DFT results

1. LaCoZn (P-6m2): RPA@r2SCAN ΔH_f -0.1 eV atom⁻¹
2. CrVO4-type indium orthophosphate: r2SCAN volume per atom 12 Å^3/atom [experimental value: volume = 11.75 Å³/atom (diffraction)]
3. TaLaPb₂O₆ (R3̄): CAM-B3LYP elastic stiffness coefficient c33 150.7 GPa, elastic stiffness coefficient c44 53.08 GPa, VRH Poisson's ratio 0.313, longitudinal sound velocity v_l (polycrystalline) 4.080 km s⁻¹, polycrystalline shear wave velocity 2.128 km s⁻¹, Debye temperature from elastic constants 282.6 K
4. MgZn2In2Se6 (P1): PET-OMat-S+D3(BJ) (machine-learned potential) ΔH_f -0.7 eV atom⁻¹
5. NiCaBa (P2₁/m): GAM incompressibility 19 GPa
6. TiNi (P2₁/m), +2% [100] uniaxial strain: HSE06 volume per atom 14 Å^3/atom [experimental value: unstrained TiNi (P21/m): volume = 13.68 Å³/atom (diffraction)]
7. SnNbS₂Se₂ (P6̄m2), under 1 GPa: HSE06+D3(BJ) lowest optical-branch frequency at the BZ center (negative for an imaginary mode) 17.82 cm^-1
8. TiSc₂GeO₇ (Cm): r2SCAN incompressibility 149 GPa
9. barium hexafluorostannate (Fm3̄m), under biaxial strain of +1.6% in the (001) plane: r2SCAN volume per atom 24 Å^3/atom
10. Al₂CuTa (P4/mmm): PBEsol volume per atom 15 Å^3/atom
11. Zn₃MgSe₂Te₂ (P3m1): PET-MAD-S 1.6 (machine-learned potential) ΔH_f -0.8 eV atom⁻¹
12. SnAu₂MgCa (I4̄m2), with the lattice vectors of SrMgAu₂Sn: PBEsol lowest optical-branch frequency at the BZ center (negative for an imaginary mode) 46.11 cm^-1
13. ZrSi₅N₈ (R3̄m): LDA ΔH_f -1.3 eV atom⁻¹
14. Ga₂CaSiN₄ (I4̄2m): SevenNet-0 (machine-learned potential) volume per atom 12 Å^3/atom
15. Pb₄CaSe₂S₃ (C2/m): PET-OMat-S (machine-learned potential) polycrystalline shear wave velocity 1.983 km s⁻¹, Debye temperature from elastic constants 217.3 K
16. LaAuSe2 (C2/m): HSE06 calculated band-gap energy 1.9 eV